## Sn3CuAu2 [P-3m1]
r2SCAN+SOC results
electronic DOS in a window of about ±0.4 eV centered on the Fermi energy: 0.313 states/eV per atom

## Mg2SnSiO6 [R3], +1.5% uniaxial strain along [0001]
MACE-MPA-0 (machine-learned potential) results
strain energy per atom: 1.634 meV atom⁻¹
uniaxial stress (tension positive): 3.304 GPa

## SnGeSi10 [Cm]
GGA-PBE results
calculated energy gap: 0.3 eV

## VTaN2 [P-6], +3.6% shear, axes [1-100] and [11-20]
GGA-PBEsol results
calculated energy gap: 0.0 eV

## W2CdMgO8 [P2]
HSE06@PBE results
calculated energy gap: 4.9 eV

## TiZrO4 [P2_1/m], under 6 GPa pressure
DFT-LDA results
remark: doubtful: the cell's symmetry or starting geometry may have kept it from a lower structure
electron effective mass: 0.99 mₑ

## Pd6TaSc [P4/mmm], [110] axis strained uniaxially by +3%
r2SCAN meta-GGA results
calculated energy gap: 0.0 eV

## Hf2FeAgO6 [R3]
PET-OMat-S (machine-learned potential) results
GH: 55.57 GPa
VRH Young's modulus: 149.1 GPa
C11: 276.8 GPa
C12: 160.5 GPa
C13: 94.12 GPa
C33: 204.6 GPa

## BaCu2S2 [I4/mmm]
PET-MAD-S 1.6 (machine-learned potential) results
atomic volume: 19 Å3/atom
measured: BaCu2S2 (Pnma): volume = 19.51 Å³/atom (diffraction)

## NiCo3Fe4 [Im-3m]
PET-OMat-S (machine-learned potential) results
remark: without LO-TO splitting
maximum zone-center phonon frequency (no LO-TO splitting): 283 cm^-1

## ZrTiGe2Si2 [P2]
RPBE results
calculated energy gap: 0.0 eV

## 2H-SnS2 [P-3m1]
revPBE+D3(BJ) results
atomic volume: 22 Å3/atom

## MnFeCoSn [F-43m], -1.5% uniaxial strain along [110]
GGA-PBEsol results
net spin moment: 1.0 μB per atom
measured: unstrained MnFeCoSn (F-43m): saturation moment per atom = 1.025 μB (5 K, SQUID-VSM magnetometry)

## Ni7Al2Si2 [P-6m2]
GGA-PBE results
electronic DOS in a window of about ±0.4 eV centered on the Fermi energy: 0.528 states/eV per atom

## H4ScNF4 [I4/mcm], at 2 GPa
r2SCAN+D3(BJ) results
electron effective mass: 0.58 mₑ

## GeSi6C7 [I-4m2]
GGA-PBE results
mass density: 3.595 g/cc
mean nearest-neighbour (NN) spacing: 1.904 angstrom
unit cell dimension a: 3.120 angstrom
lattice constant c: 30.87 angstrom
avg. NN distance at the Ge site (4 neighbors): 1.967 angstrom

## Th2Zn [I4/mcm]
PET-OMat-S (machine-learned potential) results
incompressibility: 67 GPa

## Al3Au [Fm-3m]
r2SCAN meta-GGA results
remark: doubtful
electronic DOS in a window of about ±0.2 eV centered on the Fermi energy: 0.314 states/eV per atom

## VTiTa2Si4 [P2/m]
GGA-PBE results
electronic DOS in a window of about ±0.2 eV centered on the Fermi energy: 0.677 states/eV per atom

## GaLuO3 [C2/m]
SevenNet-l3i5 (machine-learned potential) results
formation enthalpy: -2.7 eV atom⁻¹

## LiMg2Pt [Fm-3m], -0.5% biaxial strain in the (001) plane
GGA-PBE results
calculated energy gap: 0.0 eV

## HgEu2Li2 [P4/mbm]
PBE+U results
net spin moment: 0.0 μB per atom

## GeY2S4 [I-4m2]
GGA-PBE results
electron effective mass: 0.42 mₑ

## Nb3TaN4 [R-3m], under 7.5 GPa pressure
r2SCAN meta-GGA results
unit cell dimension a: 3.099 angstrom
lattice constant c: 30.25 angstrom
mass density: 10.21 g/cc
mean nearest-neighbour (NN) spacing: 2.178 angstrom
shortest bond length from N to its first coordination sphere: 2.161 angstrom
longest N bond length in the first coordination shell: 2.218 angstrom